Computed values

With r²SCAN, we obtain for NiTa3S6 (space group P63/mcm) a net magnetic moment μ of 0.2 Bohr magnetons per atom.

With r²SCAN, we obtain for LiMg2PS (space group R3m) a cell volume per atom of 20 A^3/atom.

With r²SCAN+D4, we obtain for BiHg3Se4Br (space group P63mc) a net magnetic moment μ of 0.0 Bohr magnetons per atom.

Calculations on KBF4 (space group R3m) with PBE yield a cell volume per atom of 15 A^3/atom. When KBF4 (Pnma) is measured, the volume is 11.61 Å³/atom (diffraction).